According to PBEsol, tricopper silicide (Cu3Si) in P4/mmm has a mean atomic volume of 11.5 Å³ per atom.
At the HSE12s level, MoRu2Ni in P4/mmm shows a mean atomic volume of 12.9 Å³ per atom.
At the r2SCAN level, Ag3SbO4 in P-43n (+1% uniaxial strain along [110]) shows a mean atomic volume of 15.4 Å³ per atom.
According to LDA, CdZnSeTe in R3m has a mean atomic volume of 27.8 Å³ per atom.
According to PET-MAD-S 1.6 (machine-learned potential), Ta5MoN6 in Imm2 has a mean atomic volume of 11.3 Å³ per atom.
According to r2SCAN, SrNi2As2 in I4/mmm has a mean atomic volume of 18.2 Å³ per atom.
At the HSEsol level, Nb4Al3 in P6/mmm shows a mean atomic volume of 16.3 Å³ per atom.
At the r2SCAN level, Pb5SSeTe3 in R3m shows a mean atomic volume of 32.0 Å³ per atom.
At the r2SCAN level, SrAuAs in P6_3/mmc shows a mean atomic volume of 24.8 Å³ per atom.
At the rVV10 level, Pd3TeS3Se2 in P3m1 shows a mean atomic volume of 20.2 Å³ per atom.
According to r2SCAN, Zr2CuPdAl2 in C2/m has a mean atomic volume of 16.7 Å³ per atom.
According to MACE-MPA-0 (machine-learned potential), Sr2IrNiO6 in Fm-3m has a mean atomic volume of 12.7 Å³ per atom.
At the r2SCAN level, Ag3PSe4 in Pmn2_1 shows a mean atomic volume of 24.4 Å³ per atom.
At the PET-OMAD-S (machine-learned potential) level, copper(I) arsenide (Cu3As) in Pm-3m shows a mean atomic volume of 22.9 Å³ per atom. Experiment gives Cu3As (P-3c1) a volume of 13.48 Å³/atom (diffraction).
According to PBEsol, Hf3ZrCN3 in Pm-3m has a mean atomic volume of 11.7 Å³ per atom.
According to PBEsol, SbB3O6 in C2 has a mean atomic volume of 11.1 Å³ per atom.
According to PBEsol, MgAgGaSe3 in Cm has a mean atomic volume of 25.0 Å³ per atom.
At the WC level, V2Ni2PtPd in Pmm2 (-0.5% biaxial strain in the (100) plane) shows a mean atomic volume of 12.6 Å³ per atom.
According to MS-PBEl, Ru4CuAl5 in P-6m2 has a mean atomic volume of 13.9 Å³ per atom.
According to r2SCAN+D4, strontium zincate (SrZnO2) in R-3m (-2% biaxial strain in the (10-10) plane) has a mean atomic volume of 18.2 Å³ per atom. Measurements on unstrained SrZnO2 (Pnma) find a volume of 13.90 Å³/atom (diffraction).
At the HSE06 level, Zr3Pt in Pm-3n shows a mean atomic volume of 20.0 Å³ per atom.
According to optB88-vdW, Rb2NaAgTiSe4 in C222 has a mean atomic volume of 31.3 Å³ per atom.
At the PBEsol level, Al2NP in Pmn2_1 (at 3 GPa) shows a mean atomic volume of 14.2 Å³ per atom.
According to PET-OMat-S (machine-learned potential), ZrNi2P2 in I4/mmm has a mean atomic volume of 13.1 Å³ per atom.
According to TPSS, elemental silicon (Si) in Ia-3 (+1.5% uniaxial strain along [001]) has a mean atomic volume of 18.4 Å³ per atom. Experiment gives unstrained Si (Ia-3) a volume of 18.26 Å³/atom (diffraction).
According to AM05, NbAl in Fd-3m has a mean atomic volume of 16.4 Å³ per atom.
At the BEEF-vdW level, rock-salt tin monotelluride (+1% uniaxial strain along [110]) shows a mean atomic volume of 34.2 Å³ per atom. In the lab, unstrained SnTe (Fm-3m) shows a volume of 31.11 Å³/atom (diffraction).
At the r2SCAN level, silver(II) sulphate (AgSO4) in P-1 (+1.5% biaxial strain in the (010) plane) shows a mean atomic volume of 13.9 Å³ per atom.
At the HSE06+D3(BJ) level, LaAlSb2S6 in R3m shows a mean atomic volume of 22.7 Å³ per atom.
At the PET-OMAD-S (machine-learned potential) level, Ca4As2HBr in R-3m shows a mean atomic volume of 24.7 Å³ per atom.
According to r2SCAN, ordered Cd0.4Zn0.6O in R3m has a mean atomic volume of 13.4 Å³ per atom.
According to optB88-vdW, Au3Cu in I4/mmm has a mean atomic volume of 16.6 Å³ per atom. Measurements on Au3Cu (Pm-3m) find a volume of 15.76 Å³/atom (diffraction).